With r2SCAN, we obtain for rhombohedral MgCd2CoO4 (R3m) (remark: not the ground state) a crystal density of 5.551 g/cc, an average distance from each atom to its closest neighbor of 2.035 Å, a cell length a of 3.368 Å, a length of lattice vector c of 33.99 Å and a mean Co-site bond distance (CN = 4) of 2.006 Å.
With PBEsol, we obtain for monoclinic NaAuBaSe2 (P2/c) (lattice parameters set to NaAuPbSe2 values) a softest optical mode frequency at q = 0 (negative if unstable) of 35.91 cm-1, an average electronic part of the relative permittivity of 6.307 and a zero-frequency electronic refractive index (directional average) of 2.511.
With CAM-B3LYP, we obtain for In4GeSb2S (I-42m) a volume per atom of 31.3 Å³/atom.
With PBEsol, we obtain for orthorhombic In2Te (Cmcm) (-2% (100) biaxial strain) (remark: without LO-TO splitting) a highest phonon wavenumber at q = 0 (without LO–TO splitting) of 122 cm-1.
With r2SCAN, we obtain for hexagonal YGaAlN3 (P63mc) (lattice parameters set to ScGaAlN3 values) an average distance from each atom to its closest neighbor of 1.910 Å and a mean Y-site bond distance (CN = 4) of 2.126 Å.
With PET-MAD-S 1.6 (machine-learned potential), we obtain for rhombohedral Y2Ga2AlAs5 (R3m) a volume per atom of 27.1 Å³/atom.
As measured, ZnSe (F-43m) has a band gap of 2.7 eV (bulk). Calculations on tetragonal zinc(II) selenide (P42/mnm) with TPSSh yield a calculated E_gap of 2.36 eV.
Measurements on MgS (Fm-3m) find a highest zone-centre phonon of 240 cm⁻¹ (infrared spectroscopy). With PBEsol, we obtain for trigonal magnesium sulphide (P3m1) (remark: without LO-TO splitting) a highest phonon wavenumber at q = 0 (without LO–TO splitting) of 405 cm-1.